Crystal; Space group; Case; Method; Result; experimental value
Rb2Sn2O5; P4/mmm; -1.2% uniaxial strain along [100]; SevenNet-0 (machine-learned potential); "E_strain 0.448 meV/atom; stress along the uniaxial loading direction (positive for tension) -0.707 GPa"; -
fct FePt; -; -; PBE; "density of states N(E) averaged over approximately E_F ± 0.2 eV 0.664 states/eV per atom; mean Fermi velocity ⟨v_F⟩ 4.961 10⁵ m/s; spin polarization around the Fermi energy -41.48 %; largest local magnetic moment (spin contribution) 2.926 μ_B"; ordered moment = 2.8 μB (for Fe, by neutron diffraction, on a bulk sample)